First-principles data

Ru3Pt2Ni(010) slab (Cm), 6.8 Å film | HSE03 | calculated VBM–CBM gap: 0.00 eV
LaB8 (P6/mmm) | HSE12 | calculated VBM–CBM gap: 0.00 eV
PtAuB2 (F222) | HSE06 | calculated VBM–CBM gap: 0.00 eV
NbRuRhAl (P4mm) | HSE06 | calculated VBM–CBM gap: 0.00 eV
Cu2Al3 (Fmmm) | HSE06 | calculated VBM–CBM gap: 0.00 eV
NbVS5 (P21/m) | vdW-DF2 | calculated VBM–CBM gap: 0.00 eV
TlCu3Se2, (100)-oriented film, about 14 Å thick, with Te for the outermost Se | HSE12s | calculated VBM–CBM gap: 0.00 eV
ordered Cs0.2Rb0.8I(11-20) slab (R-3m), 7.8 Å film | HSE06 | calculated VBM–CBM gap: 4.13 eV
MgCdSSe (P4/mmm), (110) surface, 13.6 Å film | HISS | calculated VBM–CBM gap: 1.16 eV
MgCdZnSe3(11-20) slab (P3m1), 6.2 Å film | PBEsol | calculated VBM–CBM gap: 1.96 eV
Ag2Te2Se(010) slab (C2/m), 8.2 Å film | PBEsol | calculated VBM–CBM gap: 0.00 eV
IrRhPd (P-3m1), (10-10) surface, 9.4 Å film | HSE03 | calculated VBM–CBM gap: 0.00 eV
Zr4Al(001) slab (I4/m), 4.2 Å film | HSE06 | calculated VBM–CBM gap: 0.00 eV
M-GdNbO4(110) slab, 4.8 Å film | HSE06 (remark: doubtful: the k-points may have missed a band edge, or a crossing of bands) | calculated VBM–CBM gap: 5.44 eV; vs measured: GdNbO4 (C2/c): optical gap = 4.93 eV (from a fit that allows for excitons, at an unstated temperature, by diffuse reflectance, on a powder)
MnRuIn2Sn2 (P4212) | PBEsol+DMFT | calculated VBM–CBM gap: 0.00 eV
ordered Hf0.5Ti0.5SSe (Pm), isolated sheet, 2 layers | HSE06+D3 | calculated VBM–CBM gap: 0.60 eV
MnPdCo6 (P-6m2) | OFR2 | calculated VBM–CBM gap: 0.00 eV
YPt2Ge (P63/mmc), (10-10) surface, 15.0 Å film | HSE06 | calculated VBM–CBM gap: 0.00 eV
Ag3SbS2Se2 (P1) | sX-LDA | calculated VBM–CBM gap: 0.71 eV
Ti5ZnSb2(101) slab (I4/mcm), 9.2 Å film | HSE06 | calculated VBM–CBM gap: 0.00 eV
ordered YbSb2O4Br0.5Cl0.5 (I4/mmm) | r²SCAN (remark: 4f levels left out) | calculated VBM–CBM gap: 0.00 eV
AlB2 (P6/mmm), (10-11) surface, 14.2 Å film | HSE06 | calculated VBM–CBM gap: 0.00 eV
PtCuZn3(001) slab (C2/c), 8.7 Å film | HISS | calculated VBM–CBM gap: 0.00 eV
CoAu5In2 (Pm) | HSE06 | calculated VBM–CBM gap: 0.00 eV